Simulation summary

PBEsol run on CdSnSTe [R3m, rhombohedral] finished: V/N = 25.2 Å3/atom
PBEsol run on PrPd₂In [Fm3̄m, cubic] finished: V/N = 19.6 Å3/atom
PBEsol run on ordered Ba₀.₅Ca₀.₅SrZnBi₂ [Cm, monoclinic], under biaxial strain of -1.5% in the (001) plane finished: V/N = 32.3 Å3/atom
PBEsol run on LaFe2Si [P63/mmc] finished: V/N = 17.8 Å3/atom
PBEsol run on L12 Ni₃Sn [Pm3̄m, cubic], under biaxial strain of -1% in the (001) plane finished: V/N = 12.3 Å3/atom; vs experimental value: unstrained Ni3Sn (Pm-3m): volume = 13.03 Å³/atom (diffraction)
r2SCAN run on NbNi₂ [Fd3̄m, cubic], under biaxial strain of +0.8% in the (001) plane finished: V/N = 12.8 Å3/atom
MACE-MPA-0 (machine-learned potential) run on SbGa₃N₂P₂ [P3m1, trigonal] finished: V/N = 16.7 Å3/atom
PET-OMAD-S (machine-learned potential) run on ordered Ga₀.₇₅Al₀.₂₅P₀.₆₂₅Sb₀.₃₇₅ [R3m, rhombohedral] finished: V/N = 23.2 Å3/atom